Calculated properties

1. body-centered cubic potassium metal: r2SCAN meta-GGA cell volume per atom 76.5 Å³/atom; vs expt.: volume = 75.62 Å³/atom (diffraction)
2. bcc rubidium, at 6 GPa: AM05 cell volume per atom 46.3 Å³/atom; vs expt.: Rb (Im-3m) at ambient pressure: volume = 88.14 Å³/atom (77 K, diffraction)
3. trigonal C1 Hf1 N1 W1 (P3m1): GGA-PBE cell volume per atom 11.3 Å³/atom
4. cubic boron arsenide (F-43m), -1.2% biaxial strain in the (110) plane: r2SCAN meta-GGA cell volume per atom 13.4 Å³/atom; vs expt.: unstrained BAs (F-43m): volume = 13.63 Å³/atom (diffraction)
5. tetragonal Cd1 Pb1 Se2 (P-4m2): PET-MAD-S 1.6 (machine-learned potential) cell volume per atom 34.1 Å³/atom
6. Al4PAs3 (R3m): GGA-PBEsol cell volume per atom 22.3 Å³/atom
7. L12 Pd₃Pt: GGA-PBE cell volume per atom 15.5 Å³/atom
8. BN (P-6m2): GFN1-xTB (tight binding) cell volume per atom 9.3 Å³/atom; vs expt.: BN (F-43m): volume = 5.91 Å³/atom (diffraction)